First-principles data

Formula  Symmetry  System  experiment  Theory  Result
GeSiS$_2$Se$_2$  C2, monoclinic  C2 order with 50% unlike pairs  -  hybrid DFT (HSE06)  calculated VBM–CBM gap 2.43 eV
YSc2Al2N5  Cm  -  -  PET-OMAD-S+D3(BJ) (machine-learned potential)  formation energy per atom -1.73 eV/atom
CoMg$_5$O$_6$  P3m1, trigonal  -  -  DFT (PBEsol)  density 3.262 g cm⁻³; mean distance to the closest neighbouring atom 1.966 Å; lattice constant a 3.279 Å; cell parameter along the c axis 15.11 Å; average of the 4 shortest interatomic distances from the Mg site 1.973 Å
Pd$_3$Nb$_2$S$_8$  Pbam, orthorhombic  -  -  DFT (r2SCAN)  formation energy per atom -0.85 eV/atom
Hf$_2$RuNiSi$_2$  R$\bar{3}$m, rhombohedral  -  -  PET-OMat-S (machine-learned potential)  formation energy per atom -0.35 eV/atom
CdHgSeTe  Pmm2, orthorhombic  -2% biaxial strain in the (001) plane  -  revPBE+D3(BJ)  total energy per atom referenced to zero strain 2.622 meV/atom; mean in-plane stress (negative in compression) -0.673 GPa
Ta2ZrMoC2  P3m1  -  -  DFT (r2SCAN)  mean atomic volume 14.1 Å³ per atom
InPS4  I-4  +1.5% biaxial strain in the (100) plane, other dimensions held  -  DFT (r2SCAN)  static dielectric constant 8.4
YLuF$_6$  P2/m, monoclinic  -  -  DFT (PBE)  directionally averaged hole effective mass (harmonic mean) 2.027 mₑ
Hf2Zr2S3Se5  P3m1  +3% biaxial strain in the (0001) plane, other dimensions held  -  HSE06@PBE  calculated VBM–CBM gap 1.40 eV
Ga$_2$AlN$_3$  Immm, orthorhombic  -  Ga2AlN3 (alloy, P63mc): band gap 4.09 eV (film, photoluminescence peak)  DFT (r2SCAN)  calculated VBM–CBM gap 1.93 eV
Bi$_3$SbTe$_6$  R3m, rhombohedral  -3% biaxial strain in the (0001) plane  -  HSEsol  calculated direct gap E$_g$,dir 0.551 eV